According to r2SCAN+D4, TeCl in C2/m has a V/N of 30.0 Å³/atom.
According to r2SCAN, LuMg3 in R3m has a V/N of 24.3 Å³/atom.
At the r2SCAN level, Li6Zn3P4S16 in P1 shows a V/N of 20.9 Å³/atom.
At the r2SCAN level, Fe2P2O7 in P-1 shows a V/N of 11.2 Å³/atom. Measurements on it find a volume of 11.12 Å³/atom (diffraction).
According to r2SCAN, Mg3O(CN2)2 in R3m has a V/N of 11.2 Å³/atom.
At the r2SCAN level, SrAgGe in R32 shows a shear modulus G of 31 GPa and an elastic modulus (E) of 77 GPa.
At the r2SCAN level, KZn4TlSb4 in Pmc2_1 shows a mass per unit volume of 6.07 g/cc, a ΔE vs. competing phases of 40 meV/atom, a cohesive energy (E_coh) of 2.07 eV per atom and an electronic DOS g(EF) of 0.34 per eV per atom.
According to PBE, Nb3Co4Si4 in Immm has a ΔEf of -0.65 eV per atom.
At the r2SCAN+U, with Pr³⁺ and U = 5 eV level, RbPrO2 in Cmcm (U: 5, valence: 3) shows an uppermost filled 4f level position calculated with r2SCAN + Hubbard U of -1.5 eV and a position of the lowest unoccupied 4f level (r2SCAN+U) of 4.4 eV.
According to r2SCAN, SrV2F6 in Fddd has a ΔEf of -3.41 eV per atom.
At the PBE level, GdNiSb in P6_3/mmc shows a mass per unit volume of 8.58 g/cc, a ΔE vs. competing phases of 61 meV/atom, a cohesive energy (E_coh) of 4.54 eV per atom and an electronic DOS g(EF) of 0.34 per eV per atom.
According to G0W0 from r2SCAN, before the exciton, α-PbO2-type TiO2 has a calculated Eg (G0W0, no excitonic correction) of 4.21 eV.
At the PBE level, CoRh2Te4 in C2/m shows a calculated band gap of 0.00 eV.
According to r2SCAN+U+rVV10, FeMoCl6 in R-3 has a mass per unit volume of 3.50 g/cc.
At the PBEsol+DMFT at 600 K level, Ge3VO8 in Cmmm (double counting: following, kelvin: 600) shows a magnetic-ion contribution to the states at the poorer edge of that gap of 84 %.
According to r2SCAN, Na3AgS2 in Ibam has a mass per unit volume of 2.89 g/cc, a ΔE vs. competing phases of -6 meV/atom and a cohesive energy (E_coh) of 3.03 eV per atom.
At the r2SCAN level, Ca2FeAlO5 in Ima2 shows a V/N of 11.6 Å³/atom.
At the PBE level, LuUAl4 in F-43m shows a maximum magnetic moment on an individual atom of 2.31 Bohr magnetons, a saturation magnetisation μ_0M_s of 0.00 T, an abs(P(EF)) of 0.0 % and an energy of the lowest non-ferromagnetic order relative to the ferromagnetic state of -8 meV per magnetic atom.
According to DD-RSH-CAM with spin-orbit coupling, CuSe2Br in P2_1/c has a calculated band gap of 2.16 eV.
According to r2SCAN, Sc2Be2P in R-3m has a mass per unit volume of 3.02 g/cc, a cohesive energy (E_coh) of 4.51 eV per atom and an electronic DOS g(EF) of 0.414 per eV per atom.
According to r2SCAN, Gd6FeTe2 in P-62m has a mass per unit volume of 8.30 g/cc, a ΔE vs. competing phases of 11 meV/atom, a cohesive energy (E_coh) of 4.40 eV per atom and an electronic DOS g(EF) of 0.61 per eV per atom.
At the r2SCAN+D4 level, W2O4NCl in Pm shows a mass per unit volume of 6.38 g/cc and a ΔE vs. competing phases of 115 meV/atom.
At the r2SCAN level, ZnMnTc2O6 in R3 shows a mass per unit volume of 6.34 g/cc, a ΔE vs. competing phases of 49 meV/atom and a cohesive energy (E_coh) of 5.11 eV per atom.
According to r2SCAN, ThTc2O6 in R32 has a mass per unit volume of 7.52 g/cc, a ΔE vs. competing phases of 180 meV/atom and a cohesive energy (E_coh) of 6.28 eV per atom.